rutile TiO2 (space group P4_2/mnm), uniaxially strained by +3% along [110] by GW (G0W0@PBE) => calculated minimum vertical band gap 3.301 eV; vs lab value: unstrained TiO2 (rutile, P42/mnm): smallest direct gap 3.2 eV
Bi2Te (bismuth telluride) (space group P-3m1), +0.75% isotropic strain within the (0001) plane by GGA-PBE => atomic volume 36 A^3/atom
ordered Hf0.75Zr0.25O2 (space group Cmmm), under 7.5 GPa pressure by PBE0@PBE => calculated band gap E_g 6.2 eV
La-Hg compound La2Hg (space group P6_3/mmc) by LAK => electronic density of states near the Fermi level (within about 0.2 eV) 1.135 states/eV per atom
LaYAl2O6 (lanthanum yttrium aluminum oxide) (space group R32), +0.75% isotropic strain within the (10-10) plane by PBE0@PBE (remark: doubtful: the cells may differ in a second way, such as a distortion that only some of them made, so their differences needn't come from the stated change) => calculated minimum vertical band gap 6.924 eV
Bi2S3 (bismuth sulfide), 2D slab by GGA-PBE (remark: doubtful) => harmonic average of the effective mass of holes over crystal directions 1.116 m_0
HfCrCN (space group Cm) by GGA-PBEsol => average Hf-site bond length (6 nearest neighbors) 2.218 Å
ordered GeS1.25Se0.75 (space group Cm) by GGA-PBEsol => average Ge-site bond length (6 nearest neighbors) 2.470 Å
InF3 (space group Pm-3m), -3% biaxial strain in the (110) plane, other dimensions held by GW (G0W0@PBE) => calculated minimum vertical band gap 8.318 eV; vs lab value: unstrained InF3 (R-3c): band gap 8.2 eV
La2CoO4 (space group I4/mmm), -2.4% biaxial strain in the (001) plane by SevenNet-l3i5 (machine-learned potential) => atomic volume 14 A^3/atom; vs lab value: unstrained La2CoO4 (Cmce): volume 13.50 Å³/atom (diffraction)
Mn2PbGeO6 (space group P4mm) by GGA-PBE (remark: doubtful: it includes the strain energy of another functional's geometry) => E_f -1.4 eV per atom
Pt-Cu-Al compound PtCu2Al (space group R-3m) by LAK => E_f -0.2 eV per atom
WMoGe2Si2 (space group Amm2), +1% biaxial strain in the (001) plane by GGA-PBE => maximum first-shell bond length around molybdenum 2.735 Å, lattice strain perpendicular to the (001) planes -0.401 %
ordered Zr0.5Ti0.5S1.5Se0.5 (space group P3m1), uniaxially strained by +1% along [11-20] by DFT-LDA => electronic density of states near the Fermi level (within about 0.2 eV) 0.199 states/eV per atom
anatase-type ZrO2, biaxially strained by +3% in the (001) plane, cell otherwise fixed by GGA-PBEsol => minimum optical phonon frequency ω_min at the Γ point (imaginary modes negative) 126.0 cm^-1, mean electronic dielectric constant ε_∞ 4.503, mean long-wavelength refractive index 2.122, birefringence n_∥ − n_⊥ relative to the optic axis -0.028; vs lab value: unstrained ZrO2 (baddeleyite, P21/c): size of the birefringence 0.07 (greatest minus least index); unstrained ZrO2 (phase not stated): electronic permittivity 4.8 (refractive index squared), refractive index 2.19 (average index)
LaNbO4 (lanthanum niobium oxide) (space group I4_1/a), +1% isotropic strain within the (001) plane by GGA-PBE => calculated minimum vertical band gap 4.186 eV; vs lab value: LaNbO4 (C2/c): optical gap 4.35 eV (from a fit that allows for excitons, at an unstated temperature, by diffuse reflectance, on a powder)
Cd3ZnS3Se (space group R3m), +0.8% biaxial strain in the (10-10) plane by Stillinger-Weber (force field) => energy relative to the unstrained structure 1.243 meV/atom, average in-plane stress (tensile positive) 1.027 GPa
GeZr2O6 (space group C2) by GGA-PBE => G_Hill 10.83 GPa, E_VRH 21.53 GPa, VRH Poisson's ratio -0.006, polycrystalline longitudinal sound velocity 2.682 km s⁻¹, transverse wave speed c_T in a polycrystalline solid 1.902 km s⁻¹
CsPbI3 (cesium lead iodide) (space group Pm-3m) by MACE-MPA-0 (machine-learned potential) => polycrystalline longitudinal sound velocity 2.362 km s⁻¹, transverse wave speed c_T in a polycrystalline solid 1.241 km s⁻¹, θ_D from elastic constants 110.3 K
Ga6AsSb5 (space group P3m1) by SevenNet-0 (machine-learned potential) => C44 15.56 GPa, VRH Poisson's ratio 0.322, H_V (empirical estimate) 2.603 GPa, polycrystalline longitudinal sound velocity 3.531 km s⁻¹, transverse wave speed c_T in a polycrystalline solid 1.809 km s⁻¹, θ_D from elastic constants 196.5 K
beta-NaFeO2-type MgSiN2, uniaxially strained by +2% along [100] by revPBE+D3(BJ) => calculated band gap E_g 4.0 eV; vs lab value: unstrained MgSiN2 (wurtzite-type superstructure, orthorhombic, Pna21): band gap 5.6 eV (powder, X-ray absorption and emission spectroscopy)
Al3B3N5Sb (space group Amm2) by GGA-PBE => E_f -0.3 eV per atom
LaYO3 (lanthanum yttrium oxide) (space group P3m1), +0.75% isotropic strain within the (10-10) plane by HSE06@PBE => calculated minimum vertical band gap 6.262 eV
Rb2AgTiF6 (rubidium silver titanium fluoride) (space group Fm-3m) by r2SCAN+rVV10 => near-E_F spin polarization 99.90 %, largest atomic spin magnetic moment 0.909 μ_B
MnCoSb6 (manganese cobalt antimonide) (space group C2/m) by DFT-LDA => electronic density of states near the Fermi level (within about 0.4 eV) 0.496 states/eV per atom, near-E_F spin polarization -68.60 %, largest atomic spin magnetic moment 2.013 μ_B
β-MoSi2 (space group P6_222) by PET-OMat-S (machine-learned potential) => bulk elastic modulus 198 GPa; vs lab value: MoSi2 (tetragonal, I4/mmm): bulk modulus 191.8 GPa (sample density 5.991 g/cm3, about 96% dense)
PbSn4S5 (lead tin sulfide) (space group I4/mmm) by GGA-PBE => E_f -0.4 eV per atom
Ti-V-Mn-Zn compound Ti2VMn2Zn3 (space group Amm2), +3% isotropic strain within the (001) plane by GGA-PBEsol (remark: doubtful) => calculated band gap E_g 0.0 eV
Li2ErIn (space group Fm-3m) by GGA-PBE => theoretical density 5.810 g/cm³, average nearest-neighbour interatomic distance 3.017 Å, lattice constant a 6.968 Å, average Er-site bond length (8 nearest neighbors) 3.017 Å
MgCo2O4 (magnesium cobalt oxide) (space group Pmmn) by GGA-PBE => calculated minimum vertical band gap 0.647 eV
In6N5P (space group P3m1), -1.6% isotropic strain within the (0001) plane by GGA-PBEsol => electronic density of states near the Fermi level (within about 0.4 eV) 0.075 states/eV per atom, energy relative to the unstrained structure 6.226 meV/atom, average in-plane stress (tensile positive) -3.551 GPa
Li2HOCl (space group Pnma) by GGA-PBE => E_f -1.7 eV per atom